Simulation summary

Cs3SbS3 (R3m, rhombohedral) by HSE06 → calculated Eg 3.38 eV
BiSeO (I4/mmm, tetragonal), +1% [001] uniaxial strain by r²SCAN0 → calculated Eg 2.00 eV
ZrPd2Zn (I4/mmm) by HSE06 → calculated Eg 0.00 eV
3C-SiC, (111)-plane biaxial strain: +0.5% by GFN1-xTB (tight binding) → calculated Eg 1.91 eV [experiment: unstrained SiC (F-43m): band gap 2.3 eV]
NaHClBr (Cm, monoclinic), (100)-plane biaxial strain: +1.5% by mTASK → calculated Eg 7.81 eV
WZrC2 (R-3m, rhombohedral) by HSE06 → calculated Eg 0.00 eV
Sr2FeO2F2 (I4/mmm, tetragonal) by PBEsol+DMFT → calculated Eg 1.77 eV
Ag2CdGeTe2Se2 (C2), -1.5% biaxial strain in the (100) plane by r2SCAN → calculated Eg 0.27 eV